YBi(BO3)2 (R-3, no. 148) by AFQMC on cohesion (against r2SCAN) -> ΔE_coh (AFQMC − DFT) -0.01 eV atom⁻¹
CoIr5 (Cmmm) by r2SCAN meta-GGA -> heat of formation 0.01 eV atom⁻¹
Y6VO12 (R-3), (0001) surface by r2SCAN meta-GGA -> E_vac − E_F 6.20 eV
rhombohedral Sb2Se3 (R-3m, no. 166) by r2SCAN+rVV10 -> incompressibility 36 GPa; vs measured: Sb2Se3 (Pnma): bulk modulus 32.7 GPa (powder, pressure-volume equation of state)
Ge2Te3 (P-31m) by vdW-DF-cx -> net spin moment 0.00 μ_B/atom
KInSe2 (I-42d, no. 122) by HSE06 hybrid DFT -> calculated direct gap E_g^dir 2.34 eV, density 3.86 g/cc, E_compound − E_competing phases 33 meV per atom; vs measured: KInSe2 (C2/c): band gap 2.71 eV (film, UV/visible spectroscopy)
KCuZnTe2 (I-4m2) by r2SCAN+rVV10 -> heat of formation -0.62 eV atom⁻¹
Sr5Mn5O13 (P4/m, no. 83) by HSE06 hybrid DFT -> largest site-resolved magnetic moment 3.17 μB, magnetisation μ_0M 0.00 T, magnetic energy difference ΔE = E_other − E_FM (lowest-energy other order) -45 meV per magnetic atom
CaTi2O4 (Cmcm, no. 63) by r2SCAN meta-GGA -> density 4.44 g/cc, E_compound − E_competing phases 32 meV per atom, cohesive energy 6.49 eV atom⁻¹, DOS at E_F 0.39 per eV per atom
Dy2Ni2Al (Immm, no. 71) by r2SCAN meta-GGA -> V/N 18.4 A^3/atom
InGa7As8(110) slab (F-43m, no. 216) by r2SCAN meta-GGA -> surface energy σ 0.68 J/m^2
Cu4MnS4 (I-42m, no. 121) by r2SCAN meta-GGA -> heat of formation -0.45 eV atom⁻¹